## Cr3Au5 (space group #65), under 6 GPa
HSE06 results
remark: not the ground state
volume: 17 Å³/atom

## Fe5MnPt6 (space group Immm)
SevenNet-l3i5 (machine-learned potential) results
remark: not the ground state
volume: 14 Å³/atom

## GeSi5 (space group #21)
r2SCAN results
volume: 20 Å³/atom

## Be8ZrTa3 (space group #69)
LAK results
volume: 12 Å³/atom

## Ag2Sb2MnSe6 (space group C2/m)
MACE-MPA-0 (machine-learned potential) results
volume: 25 Å³/atom

## Mo3Al2C (space group P4132), -0.8% uniaxial strain along [111]
PET-MAD-S 1.6 (machine-learned potential) results
volume: 13 Å³/atom

## Zn7CuO8 (space group #123), ε_biax = -2% in the (110) plane
PBEsol results
volume: 9 Å³/atom

## ordered In0.5Ga0.5BN2 (space group #156)
PBEsol results
volume: 9 Å³/atom

## Ti2Mo8AlNi (space group #2)
PBEsol results
volume: 15 Å³/atom

## ordered Zn0.25Cd0.75Se0.25Te0.75 (space group #38)
r2SCAN results
volume: 32 Å³/atom

## ZrV2SeS5 (space group #8)
rev-vdW-DF2 results
volume: 19 Å³/atom

## Ti3Pt (space group #221)
rMS-RPBEl results
volume: 16 Å³/atom
measured: Ti3Pt (Pm-3n): volume = 15.91 Å³/atom (diffraction)